Simulation summary

PBEsol predicts that fluorite CdF2 (space group Fm-3m) (-2% uniaxial deformation along [001]) has a crystallographic density D_x of 6.485 g/cm3, a mean nearest-neighbour distance of 2.322 Å, a distance from fluorine to the closest atom in its first coordination shell of 2.322 Å, a longest F bond length in the first coordination shell of 2.322 Å and a mean lateral strain ε_lat of 0.573 %. Experimentally, unstrained CdF2 (Fm-3m) has a density of 6.33 g/cm³ (298 K).
PBEsol gives rock-salt SrO (space group Fm-3m) a harmonic average of the effective mass of holes over crystal directions of 0.805 mₑ, a Voigt–Reuss–Hill shear modulus of 59.46 GPa, a VRH Young's modulus of 147.3 GPa, an elastic constant C11 of 185.5 GPa and an elastic constant C12 of 47.95 GPa. In experiments on SrO (Fm-3m), the shear modulus is 58.7 GPa, the Young's modulus is 143 GPa (cubic, polycrystal, 293 K, isotropic average from single-crystal data), the C11 is 173 GPa (NaCl type, single crystal, 298 K, adiabatic) and the C12 is 42.5 GPa (single crystal, 240 K).
LDA gives LaIn3 (space group Pm-3m) (+4.5% strain along the [110] axis, no transverse cell relaxation) a computed band-gap energy of 0.00 eV. Experimentally, unstrained LaIn3 (AuCu3 type, Pm-3m) has a band gap of 0 eV (a metal, no gap).
r²SCAN gives AgIn (space group P-3m1) a lowest zone-center optical phonon frequency (negative if imaginary) of 32.90 cm⁻¹.
revPBE predicts that C (space group Fd-3m) (+1% biaxial strain in the (001) plane) has a conduction-band effective mass of 0.40 mₑ. When unstrained C (diamond, Fd-3m) is measured, the electron mass is 0.386 m_e (single crystal, conductivity, time-resolved cyclotron resonance).
r²SCAN gives CaZn2P2 (space group P-3m1) (-2% uniaxial deformation along [0001]) a computed band-gap energy of 1.05 eV.
GW (G0W0@PBE) gives fluorite-type SrCl2 (space group Fm-3m) (+0.5% (110) biaxial strain) a computed band-gap energy of 7.72 eV. Experiment gives unstrained SrCl2 (Fm-3m) a band gap of 7.5 eV.
rSCAN gives GaAl2P2As (space group P3m1) a conduction-band effective mass of 0.34 mₑ.
HSE06@PBE predicts that SrGaSnH (space group P3m1) (-0.8% biaxial strain in the (0001) plane) has a computed band-gap energy of 0.92 eV.
PBEsol on HSE06 bands+SOC gives wurtzite ZnS (space group P6_3mc) a hole drift mobility μ_p (⊥ c, T = 300 K) of 45.98 cm²/Vs, a hole mobility along the c axis at 300 K of 30.75 cm²/Vs, a hole mobility parallel to the applied stress at 300 K of 30.75 cm²/Vs and a mean hole mobility transverse to the applied stress at 300 K of 45.98 cm²/Vs. Experiment gives ZnS (cubic, F-43m) a hole mobility of 0.001 m²/(V s) (298 K). Experiment gives ZnS (phase not stated) a hole mobility of 10 cm²/(V s) (single crystal, 300 K).
MACE-MPA-0 (machine-learned potential) gives GaN (at 9 gigapascals) an atomic volume of 11.1 Å^3/atom. Measurements on GaN (P63mc) at ambient pressure find a volume of 11.52 Å³/atom (diffraction).
MACE-MPA-0 (machine-learned potential) predicts that AuIn2Sn (space group P-6m2) has an elastic constant C11 of 31.17 GPa, an elastic constant C12 of 40.17 GPa, an elastic constant C13 of 37.32 GPa, an elastic constant C33 of 63.44 GPa and an elastic constant C44 of 3.54 GPa.
HSE06@PBE gives GaAl2As3 (space group I-4m2) a computed minimum direct band gap of 2.016 eV.
LDA gives Al4PN3 (space group P-43m) a formation energy per atom of -1.20 eV per atom.
LDA predicts that Al2PSb (space group P-4m2) (+2.4% uniaxial deformation along [110]) has an E_strained − E_unstrained of 3.219 meV per atom and a uniaxial stress (tension positive) of 1.846 GPa.
PBEsol gives Ga3P2N (space group P3m1) an atomic volume of 17.1 Å^3/atom.